Simulation summary

compound & space group & case & theory & remark & result & measured \\
\hline
VPd$_{3}$Ni$_{2}$SiGe$_{2}$ & Pm & (001) biaxial strain, ε = +2.4% & revPBE & - & density of electronic states g(E) within roughly 0.2 eV on either side of the Fermi level 0.617 states/eV per atom; DOS spin polarization near E$_{F}$ -11.15 %; maximum spin magnetic moment on a single atom 1.354 Bohr magnetons & - \\
SiGeO$_{4}$ & I4$_{1}$md & uniaxial strain ε = +2% along [001] & PET-MAD-S 1.6 (machine-learned potential) & - & volume 8.6 Å³ per atom & - \\
1T-SnSe$_{2}$ & - & (0001) biaxial strain, ε = -0.5% & HSE06@PBE & - & calculated smallest direct gap 1.598 eV & unstrained SnSe2 (CdI2 type, P-3m1): smallest direct gap 1.62 eV (single crystal, 300 K, forbidden direct transitions, optical absorption edge) \\
Ge$_{3}$Si$_{3}$N$_{8}$ & R3 & - & mBJ & - & electron effective mass m* 0.34 m_0 & - \\
LiInO$_{2}$ & I4$_{1}$/amd & (001) biaxial strain, ε = -2.4% & DFT-PBEsol & - & out-of-plane strain ε$_{⊥}$ for the (001) orientation 4.841 % & - \\
Ta$_{5}$N$_{6}$ & P6$_{3}$/mcm & uniaxial strain ε = -0.8% along [11$\bar{2}$0] & PET-OMat-S (machine-learned potential) & - & volume 11.1 Å³ per atom & unstrained Ta5N6 (P63/mcm): volume 10.92 Å³/atom (diffraction) \\
In3Ga2AlP6 & Cm & +0.75% biaxial strain in the (001) plane & HSE06@PBE & - & calculated smallest direct gap 1.909 eV & - \\
NaSbS$_{2}$ & R$\bar{3}$m & - & DFT-PBE & - & formation energy from the elements -0.65 eV per atom & - \\
SnGeO$_{3}$ & C2/c & - & MACE-MPA-0 (machine-learned potential) & - & B$_{0}$ 53 GPa & - \\
PtRu$_{2}$NiSi$_{4}$ & Pm & - & DFT-PBEsol & - & D$_{calc}$ 8.869 g/cm^3; mean nearest-neighbour (NN) spacing 2.372 angstrom; lattice parameter along the a axis 5.493 angstrom; cell parameter along the b axis 3.084 angstrom; length of lattice vector c 6.280 angstrom; conventional unit cell angle β 90.23 ° & - \\
B2 TiPt & Pm$\bar{3}$m & - & DFT-PBE & - & volume 16.1 Å³ per atom & volume 16.26 Å³/atom (diffraction) \\
Mn$_{5}$FeSn$_{2}$ & Amm2 & at 15 GPa & DFT-PBEsol & - & volume 12.3 Å³ per atom & - \\
ScZrTaV & Pmm2 & - & RPBE & doubtful: it includes the strain energy of another functional's geometry & formation energy from the elements 0.30 eV per atom & - \\
In$_{2}$GaAl$_{2}$N$_{5}$ & Cm & - & PET-MAD-S 1.6 (machine-learned potential) & - & θ$_{D}$ from elastic constants 582.0 K & - \\
K$_{2}$TaVO$_{6}$ & Fm$\bar{3}$m & - & PBE+U & - & volume 12.1 Å³ per atom & - \\
MgSbF$_{5}$ & P2$_{1}$/c & (010) biaxial strain, ε = -0.8% & DFT (LDA) & - & electron effective mass m* 0.89 m_0 & - \\